monoclinic manganese tantalate (C2/m) by r2SCAN50 -> total magnetic moment per atom 0.56 μB/atom
rhombohedral Ba2LaRuO6 (R-3), under uniaxial strain of -1% in the [0001] direction by PET-OMat-S+D3(BJ) (machine-learned potential) (remark: not the ground state; without LO-TO splitting) -> highest-frequency Γ mode without LO–TO splitting 722 cm⁻¹
orthorhombic InGa4As2Sb3 (Imm2), (001)-plane biaxial strain: +1% by DFT (PBEsol) (remark: without LO-TO splitting) -> highest-frequency Γ mode without LO–TO splitting 243 cm⁻¹
rhombohedral KFe2IO6 (R3) by hybrid DFT (HSE06) -> V/N 13.3 A^3/atom
LuCo2Ge2 (I4/mmm), -3% uniaxial strain along [001] by DFT-LDA -> density of states within about 0.2 eV of the Fermi energy 0.724 states/eV per atom, E(ε) − E(0) 6.811 meV atom⁻¹, σ_uniaxial (tensile > 0) -4.771 GPa
marcasite iron disulfide (Pnnm), (001)-plane biaxial strain: +1.5% by DFT (r2SCAN) -> theoretical smallest valence-to-conduction band gap at the same k-point 1.580 eV
orthorhombic Cd2HgS3 (Imm2) by DFT (PBEsol) -> theoretical smallest valence-to-conduction band gap at the same k-point 0.447 eV
cubic Ti2MoAu (Fm-3m) by DFT (PBEsol) -> density of states within about 0.2 eV of the Fermi energy 0.955 states/eV per atom, average Fermi velocity 3.146 10⁵ m/s
orthorhombic Co2HfSi2 (Fmmm) by BLYP -> V/N 13.9 A^3/atom
hexagonal delafossite ScCuO2, under uniaxial strain of -3% in the [1-100] direction by r2SCAN+D3(BJ)-ATM -> wavenumber of the lowest-lying optical phonon at the Brillouin zone centre (negative if imaginary) 51.02 cm⁻¹, average high-frequency dielectric constant 5.575, orientationally averaged refractive index in the long-wavelength limit 2.361
Y3O4Br (P4/mmm) by DFT (PBEsol) (remark: doubtful: the cell is unstable against strain in DFT) -> elastic constant C11 186.1 GPa, elastic constant C12 65.75 GPa, elastic constant C13 18.89 GPa, elastic constant C33 85.45 GPa, elastic constant C44 -8.15 GPa
rhombohedral ZnBi2SnO6 (R3) by LDA+U -> directionally averaged hole effective mass (harmonic mean) 1.946 m0
MnP-type tungsten phosphide (Pnma), (001)-plane biaxial strain: +1.5% by DFT (r2SCAN) -> longest W–neighbour distance in the first coordination sphere 2.556 Å, lattice strain Δd/d0 of the (001) planes -1.109 %
tetragonal Mg3CdAt8 (I-42m) by rVV10 -> GH 5.57 GPa, modulus of elasticity (Hill average) 14.93 GPa, ω_max(Γ) of the simulation cell 280.3 cm⁻¹, energy relative to the composition-weighted average of MgAt2 and CdAt2 in their P42/nmc forms 0.488 meV atom⁻¹, νH 0.341
In3NAs2 (P3m1), +2% biaxial strain in the (10-10) plane, other dimensions held by DFT (r2SCAN) -> density of states within about 0.2 eV of the Fermi energy 0.115 states/eV per atom, E(ε) − E(0) 9.249 meV atom⁻¹, half-trace of the in-plane stress tensor (compression negative) 2.960 GPa
L12 CrPt3 (Pm-3m), +1.5% (001) biaxial strain, out-of-plane dimension fixed by hybrid DFT (HSE06) -> total magnetic moment per atom 0.67 μB/atom; vs measured: unstrained Cr0.25Pt0.75 (Pm-3m): saturation moment per atom 0.63 μB (spontaneous magnetization)